Computed values

At the PBEsol level, a 2D form of AuBr (remark: without LO-TO splitting) shows an ω_max(Γ) of 244 1/cm.
At the MACE-MPA-0 (machine-learned potential) level, tetragonal FeCo6Pt7 [P4/mmm, #123] (remark: without LO-TO splitting) shows an ω_max(Γ) of 238 1/cm.
According to rVV10, Ga4TeSeS2 [P3m1] (+1% biaxial strain in the (0001) plane) (remark: without LO-TO splitting) has an ω_max(Γ) of 296 1/cm.
At the SevenNet-l3i5+D3(BJ) (machine-learned potential) level, trigonal Sr2BrI3 [P3m1, #156] (remark: without LO-TO splitting) shows an ω_max(Γ) of 135 1/cm.
At the GFN1-xTB (tight binding) level, a 2D form of PtSSe (remark: without LO-TO splitting) shows an ω_max(Γ) of 298 1/cm.
According to PBE+D4, w-BN [P63mc] (+2.4% biaxial strain in the (0001) plane) (remark: without LO-TO splitting) has an ω_max(Γ) of 1092 1/cm. Measurements on unstrained BN (hexagonal, P63/mmc) find a highest zone-centre phonon of 1370 cm⁻¹ (Lorentz oscillator parameters from literature infrared data).
According to PET-OMAD-S (machine-learned potential), a 2D form of Bi2Te3 (+2.25% in-plane biaxial strain) (remark: without LO-TO splitting) has an ω_max(Γ) of 143 1/cm.
According to PET-OMAD-S (machine-learned potential), orthorhombic Ca2SnSb [Amm2, #38] (remark: without LO-TO splitting) has an ω_max(Γ) of 196 1/cm.
At the PBE level, hcp Sn [P63/mmc, #194] (under an applied pressure of 3 GPa) (remark: without LO-TO splitting) shows an ω_max(Γ) of 116 1/cm. In the lab, Sn (β-Sn, I41/amd) at ambient pressure shows a highest zone-centre phonon of 132.5 cm⁻¹ (Γ5 mode, neutron scattering).
According to MACE-MPA-0 (machine-learned potential), orthorhombic Ta2AuAg [Pmmm, #47] (remark: without LO-TO splitting) has an ω_max(Γ) of 163 1/cm.
At the PBEsol level, tetragonal Pb2SSe [P4/mmm, #123] (remark: without LO-TO splitting) shows an ω_max(Γ) of 102 1/cm.
According to MACE-MPA-0 (machine-learned potential), tetragonal MgZn4O5 [I-4, #82] (remark: without LO-TO splitting) has an ω_max(Γ) of 507 1/cm.